Crystal	Symmetry	Case	Functional	Remark	Result	experiment
TeSe3O8	Ama2, #40	uniaxial strain ∥ [010]: -1%	r2SCAN+D3(BJ)	-	lattice parameter a 5.136 Å; lattice parameter b 11.76 Å; lattice parameter c 11.88 Å; density 4.557 g/cm³; mean NN distance 1.718 Å; minimum first-shell coordination distance d_min of Se 1.636 Å	-
Cu2CdGeS2Se2	Fmm2, #42	-3.6% biaxial (001) strain at constant perpendicular cell length	PET-OMAD-S (machine-learned potential)	-	strain energy per atom 28.99 meV/atom; average in-plane normal stress (+ tensile, − compressive) -6.720 GPa	-
InGa5As6	P31m, #157	uniaxial strain ∥ [11-20]: +1.5%	HSE	-	computed VBM–CBM gap 0.89 eV	-
RuIrNi2Al4	Pmm2, #25	-	AM05	-	DOS within ~0.2 eV of EF 0.438 states/eV per atom	-
TiNbMoRu	F-43m, #216	-	HSE	-	DOS within ~0.2 eV of EF 0.674 states/eV per atom; average band velocity magnitude at EF 4.570 10⁵ m/s; Hill-averaged shear modulus GH 102.8 GPa; E_VRH 269.1 GPa; C11 438.9 GPa; C12 131.5 GPa	-
NiCu4Al5	P4/mmm	-	PET-OMat-S (machine-learned potential)	-	Hill-averaged shear modulus GH 27.68 GPa; E_VRH 77.21 GPa; C11 144.4 GPa; C12 121.9 GPa; C13 121.2 GPa; C33 119.0 GPa	-
magnesium orthosilicate	I-42d, #122	3 GPa	GGA-PBEsol	-	volume per atom 10.6 Å^3/atom	Mg2SiO4 (Pnma) at ambient pressure: volume 10.34 Å³/atom (diffraction)
Ge5Si	P3m1	-	GFN1-xTB (tight binding)	-	volume per atom 23.9 Å^3/atom	-
CdTiSeO6	P312, #149	cell parameters taken from CdTiTeO6	B3LYP	-	computed VBM–CBM gap 2.92 eV	-
CsKPtH2	R3m	-	WC	-	volume per atom 27.4 Å^3/atom	-
AlSiCN	P3m1, #156	4 GPa	GGA-PBEsol	without LO-TO splitting	highest Γ-point phonon frequency 811 1/cm	-
CaLaPdZn	Amm2	-	TPSS	doubtful: it includes the strain energy of another functional's geometry	formation energy -0.46 eV atom⁻¹	-